TaNbP2 (Imm2), (100) surface, 10.0 Å film by DFT-PBEsol => work function 4.67 eV
Tl3SbS3 (R3m), Te substituting for S, 1 in 12 by DFT-PBE (remark: doubtful: it includes the strain energy of another functional's geometry) => substitutional energy 0.40 eV
2H-WS2 (P63/mmc, No. 194), point defect Cl_S, +2% biaxial strain in the (0001) plane, 1/16 doping by PET-MAD-S 1.6+D3(BJ) (machine-learned potential) => substitutional energy 0.70 eV
MoSiC2 (R3m, No. 160), point defect Mo_i^×, vs. pure elements, 28 atoms/cell by DFT (LDA) (remark: doubtful: it includes the strain energy of another functional's geometry) => formation enthalpy 2.16 eV
WSSe (P-3m1, No. 164), two-dimensional (2D) nanosheet, thickness of 2 layers by DFT-r2SCAN => VBM depth below vacuum 5.80 eV
Y6TaNbO14 (C2/m, No. 12) by DFT-PBE => volume per atom 13.4 A^3/atom
WIrO4 (P-421m, No. 113), point defect Nb_W, 12.5% Nb substitution by DFT-PBEsol => density of electronic states g(E) within roughly 0.4 eV on either side of the Fermi level 0.431 states/eV per atom
rock-salt ZrN (Fm-3m) by DFT-PBEsol => bulk modulus B 270 GPa; vs lab value: bulk modulus = 216 GPa (single crystal, from measured single-crystal elastic constants)